First-principles data

r2SCAN0 gives cubic Sc2Si2O7 (scandium disilicate) [Fd-3m, cubic] (in the unit cell of Sc2Ti2O7) a computed direct band gap of 6.200 eV.
GAM predicts that PdCo6Sn4 [P3m1] has a total magnetic moment per atom of 0.72 μ_B/atom.
GLLB-SC gives RbPbBi [P63mc] (+3% biaxial strain in the (11-20) plane, other dimensions held) a computed band gap of 0.28 eV.
DFT-r2SCAN gives tetragonal VNi intermetallic [P4/nmm, tetragonal] a lattice parameter a of 2.947 Å, a c of 5.446 Å, a mass per unit volume of 7.697 g cm⁻³ and a nearest-neighbor distance averaged over all atoms of 2.426 Å.
WC gives rhombohedral Ag2Cr3TaS8 (silver chromium tantalum sulfide) [R-3m, rhombohedral] (↑↑↓) a maximum atom-resolved spin moment of 2.651 μ_B and a ΔE relative to the FM-initialised state of 21.35 meV per Cr atom.
DFT-r2SCAN gives Mn5Fe [Cm] (+0.8% biaxial strain in the (100) plane) a lattice parameter a of 8.924 Å, a cell length b of 2.469 Å, a c of 5.859 Å, a mass per unit volume of 8.796 g cm⁻³, a nearest-neighbor distance averaged over all atoms of 2.398 Å and a shortest center-to-vertex distance in the Mn coordination polyhedron of 2.377 Å.
SOGGA11 predicts that Pb5Sn2Se7 [Immm] (Immm order with 48% unlike pairs) has an E_form of -0.48 eV per atom.
AM05 predicts that tetragonal NpRh2Ge2 (neptunium rhodium germanide) [I4/mmm, tetragonal] (+1.5% (110) biaxial strain) has a D(E) averaged from about 0.2 eV below to about 0.2 eV above E_F of 2.119 states/eV per atom, a spin polarization ratio near the Fermi energy of 78.83 % and a maximum atom-resolved spin moment of 3.757 μ_B.
optB88-vdW predicts that YWO4 [I41/a] (at 12 GPa) has a D(E) averaged from about 0.4 eV below to about 0.4 eV above E_F of 0.627 states/eV per atom.
SevenNet-l3i5 (machine-learned potential) predicts that cubic YRu intermetallic [Pm-3m, cubic] (-0.75% uniaxial strain parallel to [111]) has an average volume per atom of 19.9 Å³/atom.
MACE-MPA-0 (machine-learned potential) predicts that rhombohedral CaGeC2O6 [R-3, rhombohedral] has a bulk modulus B_0 of 73 GPa.
DFT-r2SCAN predicts that hexagonal BaFe4O7 (barium iron oxide) [P6_3/m, hexagonal] (+0.75% uniaxial strain parallel to [1-100]) (remark: not the ground state) has an average volume per atom of 13.5 Å³/atom. Experiment gives unstrained BaFe4O7 (P63/m) a volume of 13.27 Å³/atom (diffraction).